Simulation summary

Task: estimate the PBEsol result for Ba2SmZrO6 (C2/m).
Answer: volume 15.4 Å³ per atom

Q: What does PBE0 give for Na4Se3S (P3m1)?
A: The volume is 24.8 Å³ per atom.

Task: estimate the r2SCAN+SOC result for MgHgTe2 (I-42d).
Answer: volume 34.4 Å³ per atom

Q: What does SevenNet-l3i5 (machine-learned potential) give for CaHOF (R3m)?
A: The volume is 13.9 Å³ per atom.

Q: What does LDA give for Be2ZnHgS4 (P-42m)?
A: The volume is 17.3 Å³ per atom.

Task: estimate the HSEsol result for CrAu5 (Cmmm) (-2.25% biaxial strain in the (001) plane).
Answer: volume 16.5 Å³ per atom

Q: What does LDA give for Sn (C2/m)?
A: The volume is 34.3 Å³ per atom.
Measurements on Sn (I41/amd) find a volume of 27.06 Å³/atom (298 K, diffraction).

Task: estimate the PBEsol result for ZnTe (P6422) (+1.2% biaxial strain in the (11-20) plane).
Answer: volume 25.5 Å³ per atom
Experiment gives unstrained ZnTe (F-43m) a volume of 28.22 Å³/atom (diffraction).

Task: estimate the rVV10 result for β-GaS.
Answer: volume 22.3 Å³ per atom
Experimentally, it has a volume of 21.57 Å³/atom (diffraction).

Q: What does PBEsol give for RhCd2 (P4/mmm)?
A: The volume is 20.3 Å³ per atom.

Q: What does r²SCAN give for Sr2CaCo3Si6 (C2/m)?
A: The volume is 18.1 Å³ per atom.

Task: estimate the PBEsol result for β-PtI2 (P21/c).
Answer: volume 31.8 Å³ per atom

Task: estimate the PET-OMat-S (machine-learned potential) result for LaCu2SnGe (I4mm).
Answer: volume 20.1 Å³ per atom

Q: What does PBEsol give for NiMn (R-3m)?
A: The volume is 10.3 Å³ per atom.
In the lab, NiMn (P4/mmm) shows a volume of 11.89 Å³/atom (diffraction).

Q: What does PBEsol give for shcherbinaite (V2O5)?
A: The volume is 12.7 Å³ per atom.
Experiment gives it a volume of 12.65 Å³/atom (diffraction).

Task: estimate the WC result for YZnGa (P63mc) (at 4 GPa).
Answer: volume 18.6 Å³ per atom

Task: estimate the PBEsol result for YSc3Al4Si4 (Cm).
Answer: volume 17.5 Å³ per atom

Q: What does r²SCAN give for SrZnAsH (P3m1)?
A: The volume is 18.6 Å³ per atom.

Task: estimate the MACE-MPA-0 (machine-learned potential) result for CsKNaP (P-3m1).
Answer: volume 35.9 Å³ per atom

Q: What does r²SCAN give for MgHg2ZnS4 (R3m)?
A: The volume is 23.5 Å³ per atom.

Q: What does PBEsol give for AlGa3P2AsSb (Pmm2)?
A: The volume is 22.7 Å³ per atom.

Q: What does r²SCAN give for Mg3Cu4S5Se2 (R3m)?
A: The volume is 20.3 Å³ per atom.

Task: estimate the MACE-MPA-0 (machine-learned potential) result for GaSc3N4 (C2/m).
Answer: volume 11.0 Å³ per atom

Task: estimate the rVV10 result for Sn2MoSiO6 (R3).
Answer: volume 15.2 Å³ per atom